First-principles data

When MgCu2-type CaAl2 (ε_biax = +2% in the (001) plane) is calculated with DFT (PBEsol), the atomic volume is 21 Å³ per atom. Experimentally, unstrained CaAl2 (Fd-3m) has a volume of 21.49 Å³/atom (diffraction).

When Pb2TiSnO6 (space group P4mm, #99) (uniaxially strained by -1% along [110]) is calculated with rVV10, the ΔE vs. the undeformed cell is 0.698 meV/atom and the applied uniaxial stress (σ > 0 for tension) is -1.469 GPa.

When ordered Mg0.5Zn0.5Se (space group R3m, #160) is calculated with PW91, the harmonic average of the effective mass of holes over crystal directions is 0.324 m_e.

We ran DFT (PBEsol) on SrCd2Ag (space group P4/mmm, #123) and found that its c33 is 72.34 GPa, its c44 is 29.71 GPa and its Poisson's ratio (Voigt–Reuss–Hill average) is 0.314.